Benchmark for NiSO4·H2O (C2/c)

Bulk modulus. Calculations give 70.3 GPa with DFT-PBEsol, 69.5 GPa with rVV10, 65.7 GPa with AM05, 74.1 GPa with r²SCAN+rVV10, 69.3 GPa with DFT-r2SCAN, 54.1 GPa with PET-OMat, Reuss's bound at 300 K, on a structure that the potential relaxed and DFT didn't, 68.1 GPa with r²SCAN+U, 55.7 GPa with BLYP, 83.1 GPa with DFT (LDA), 51.9 GPa with BLYP, Reuss's bound, as under hydrostatic pressure, 63.9 GPa with DFT-HSE06, 60.5 GPa with AM05, Reuss's bound, as under hydrostatic pressure, 71 GPa with optB86b-vdW and 59.8 GPa with r²SCAN+U, Reuss's bound at 300 K. Experiment gives 60 GPa (monoclinic kieserite type (alpha), high-pressure crystallography).

Volume. Calculations give 9.85 Å³/atom with DFT-PBE, 9.44 Å³/atom with r²SCAN0, 9.55 Å³/atom with AM05, 10.18 Å³/atom with vdW-DF2, 9.793 Å³/atom with MACE-MPA-0 (machine-learned potential), 9.66 Å³/atom with rVV10, 9.72 Å³/atom with DFT-HSE06, 9.7 Å³/atom with PBE0, 9.38 Å³/atom with DFT-PBEsol, 9.41 Å³/atom with vdW-DF-cx, 9.47 Å³/atom with DFT-r2SCAN, 8.88 Å³/atom with DFT (LDA), 9.36 Å³/atom with r²SCAN+U+rVV10 and 9.63 Å³/atom with LAK. Measurements give 9.52 Å³/atom (273 K, diffraction) and 9.49 Å³/atom (113 K, diffraction).

Density. Calculations give 3.236 g/cm³ with DFT-PBE, 3.43 g/cm³ with r²SCAN+rVV10, 3.34 g/cm³ with r²SCAN+U and 3.41 g/cm³ with r²SCAN+U+rVV10. Measurements give 3.357 g/cm³ (monoclinic, 293 K, X-ray density, powder X-ray diffraction).